HSE06 predicts that a (101̄0) slab of cadmium monoxide in No. 176 (thickness t = 12.3 Å) has an ionization energy of 6.32 eV. vdW-DF-cx predicts that In substituting for Ge in Heusler FeCo2Ge in Fm-3m (1 in 8) has a density of states within about 0.4 eV of the Fermi level of 1.109 states/eV per atom, a spin polarisation near the Fermi level of -65.18 %, a net spin moment of the cell of 43.82 μB and a largest spin moment on one atom of 2.814 μB. HSE06 predicts that Ba₆PN₂ in No. 12 has a density of states within about 0.2 eV of the Fermi level of 0.372 states/eV per atom. HSE06 predicts that AlGa₅N₄P₂ in No. 143 has a theoretical widest gap near the Fermi level of 1.421 eV and a theoretical gap between filled and empty levels of 1.421 eV. r²SCAN+rVV10 gives Fe substituting for Co (next to 9 Co and 3 Ir) in IrCo5 in P-62m (1 in 30) a density of states within about 0.4 eV of the Fermi level of 0.824 states/eV per atom, a spin polarisation near the Fermi level of -63.12 %, a net spin moment of the cell of 59.84 μB and a largest spin moment on one atom of 2.987 μB. LDA gives the (010) surface of Rb4Hg2O in C2/m (6.3 Å film) a density of states within about 0.2 eV of the Fermi level of 0.608 states/eV per atom. PBEsol predicts that a (101) thin film of Ga₂Ni₂Sr (approximately 12 Å thick, indexed in the unit cell of the ordered structure) has a density of states within about 0.2 eV of the Fermi level of 0.571 states/eV per atom. optB88-vdW gives P at the S position (P_{S}) (site 6 of 6) in SnNbS₃Se in No. 156 (1 in every 18 substituted) a density of states within about 0.4 eV of the Fermi level of 0.351 states/eV per atom. PBEsol gives dilithium oxide in No. 136 a volume of 9.4 Å³/atom. When Li2O (Fm-3m) is measured, the volume is 8.22 Å³/atom (diffraction). r²SCAN+rVV10 gives OsLiCl₆ in No. 12 a lattice constant a of 6.153 Å, a lattice constant b of 10.47 Å and a lattice constant c of 6.068 Å. HSE06 predicts that Rb2CuAgZn2S4 in C2/m has a mean distance from Ag to its 2 nearest neighbours of 2.382 Å and a mean distance from Cu to its 2 nearest neighbours of 2.158 Å. HSE06 gives a (100) slab of Al₂ZrSi in No. 139 (thickness t = 7.7 Å) a work function of 4.34 eV. PBEsol gives TiSbTe in No. 71 a lowest optical phonon at the zone centre (negative if imaginary) of 88.83 cm⁻¹. HSE06 gives SnAu₂BaSe₂S₂ in No. 5 an energy of formation of -0.83 eV/atom. r2SCAN predicts that Na at the Zn position (Na_{Zn}) in B1 zinc monoxide (1 in every 27 substituted) has a substitution energy of 0.75 eV. HSE06 predicts that a (110) slab of Sc₅SiS₄ in No. 87 (thickness t = 5.8 Å) has a density of states within about 0.2 eV of the Fermi level of 0.334 states/eV per atom. HSE06 gives a (100) slab of CoNb₈ in No. 139 (thickness t = 9.6 Å) (remark: doubtful) a work function of 3.71 eV. HSE06 predicts that RbO₄Br in No. 62 has a theoretical smallest direct gap of 5.979 eV. HSE06 predicts that a (100) slab of CuIrMg₃ in No. 63 (thickness t = 4.4 Å) (remark: doubtful: it includes the strain energy of another functional's geometry) has a surface energy of 1.02 J/m2. r2SCAN predicts that the (111) surface of Y6Al2C in Fm-3m (11.1 Å film) has a surface energy of 1.07 J/m2. HSE06 predicts that a (112̄0) slab of double perovskite CoFeLa₂O₆ in No. 148 (thickness t = 5.4 Å) has a net moment of 0.70 μB/atom. r2SCAN gives a neutral Ga-on-Cu antisite defect (Ga_{Cu}) in Ga₂CuTe₄ in No. 111 (supercell size: 28 atoms) a mean outward shift of the defect site's first shell of neighbours of 0.077 Å and a largest shift of a host atom of 0.105 Å. WC gives the (11-20) surface of MgCd2ZnS4 in R3m (6.0 Å film) (remark: doubtful: it includes the strain energy of another functional's geometry) a surface energy of 0.55 J/m2. HSE06 gives Au substituting for Zn (site 1 of 4) in Cd3HgZn4S8 in Pm (1 in 8) (remark: doubtful) a theoretical widest gap near the Fermi level of 1.154 eV, a net spin moment of the cell of 1 μB and a largest spin moment on one atom of 0.243 μB. r2SCAN predicts that TaTi in No. 129 has an energy of formation of 0.09 eV/atom. HSE06 gives ZnGeSn₂O₆ in No. 146 a theoretical widest gap near the Fermi level of 2.108 eV and a theoretical gap between filled and empty levels of 2.108 eV. HSE06 gives a (001) thin film of NiHfSc (~8 Å thick, indexed on the ordered crystal's axes, outermost Sc replaced by Si) a theoretical band gap of 0.00 eV. SevenNet-0 (machine-learned potential) gives Ni at the Cu position (Ni_{Cu}) in CuCo₂MnN in No. 10 (1 in every 6 substituted) a substitution energy of 0.00 eV. HSE06 gives Co at the Ir position (Co_{Ir}) in Ga₄RhIr₂Ba in No. 166 (1 in every 8 substituted) a substitution energy of 1.70 eV. PBEsol+D3 predicts that Al₅P₂AsSb₂ in No. 44 (remark: doubtful: it includes the strain energy of another functional's geometry) has an energy of formation of -0.32 eV/atom. r²SCAN+SOC gives a (010) slab of Ga₂IrLa₅ in No. 55 (thickness t = 18.1 Å) a density of states within about 0.2 eV of the Fermi level of 0.987 states/eV per atom. PBEsol gives a (101̄0) slab of NiBa₂F₆ in No. 164 (thickness t = 9.9 Å) an ionization energy of 3.62 eV.